DFT results

ordered Sn0.5Ge0.5 (P6_3mc); WC; bulk modulus B0: 53 GPa
FeNi2O3 (P-3m1); DFT (PBE) (remark: doubtful); formation enthalpy: -0.64 eV/atom
LiCrO2 (C2/m); DFT (PBEsol); average volume per atom: 8.5 Å³ per atom; vs lab value: LiCrO2 (R-3m): volume = 8.76 Å³/atom (diffraction)
Al3As2Sb (I-4m2); SevenNet-0 (machine-learned potential); formation enthalpy: -0.38 eV/atom
Sn2GeS3 (P-3m1); DFT (PBEsol); average volume per atom: 22.6 Å³ per atom
Ti2SnSiO8 (Pmmm); r2SCAN meta-GGA; longest O bond length in the first coordination shell: 2.080 Å
ScGa2AlO6 (R3); BLYP; directional harmonic mean hole mass ⟨1/mh*⟩⁻¹: 2.173 m₀
hexagonal BN, (0001) plane strained biaxially by +2%, remaining dimensions unchanged; DFT (PBE); calculated electronic band gap: 3.25 eV; vs lab value: unstrained BN (hexagonal, P63/mmc): band gap = 5.9 eV (direct)
Ni3TlO4 (I4/m); PBE+U; formation enthalpy: -0.80 eV/atom
NbW2Ge3Si3 (I4mm); r2SCAN meta-GGA; average volume per atom: 14.6 Å³ per atom
Co3Ni2Ge2Si3 (Cmmm); PBE+D3(BJ); length of lattice vector a: 3.853 Å; unit cell dimension b: 22.64 Å; c lattice constant: 2.734 Å; calculated density: 7.293 g cm⁻³; mean nearest-neighbour distance: 2.348 Å
Bi3Pb (Cm); WC; average DOS within approximately ±0.2 eV of the Fermi level: 0.659 states/eV per atom